Computed values

| crystal | symmetry | measured | functional | remark | total magnetic moment per atom [μB per atom] |
|---|---|---|---|---|---|
| calcite-type vanadium borate | - | net moment 0.362 μB/atom (from static magnetisation) | r2SCAN+U+rVV10 | - | 0.40 |
| Sc3Pt2 | P-3m1 | - | DFT-r2SCAN | - | 0.00 |
| AgAl₃₁Sb₈As₂₄ | No. 160 | - | r2SCAN+rVV10 | - | 0.00 |
| NaBi₅Ta₄O₁₈ | No. 8 | - | DFT-HSE06 | - | 0.00 |
| Sr3SeO6 | R-3 | - | DFT-r2SCAN | - | 0.00 |
| LiDyO₂ | No. 62 | - | DFT-r2SCAN | 4f moments left out | 0.00 |
| LiScO2 | I41/amd | - | DFT-HSE06 | - | 0.00 |
| ZrMnSi2 | Immm | - | DFT-r2SCAN | - | 0.00 |
| V₃MoO₆ | No. 5 | - | DFT-HSE06 | - | 0.00 |
| NaNdW2O8 | I-4 | - | DFT-HSE06 | 4f moments left out | 0.00 |
| Ti3Nb2MoB4 | Amm2 | - | DFT-r2SCAN | - | 0.00 |
| NaGeSbTe₃ | No. 156 | - | r2SCAN+rVV10 | - | 0.00 |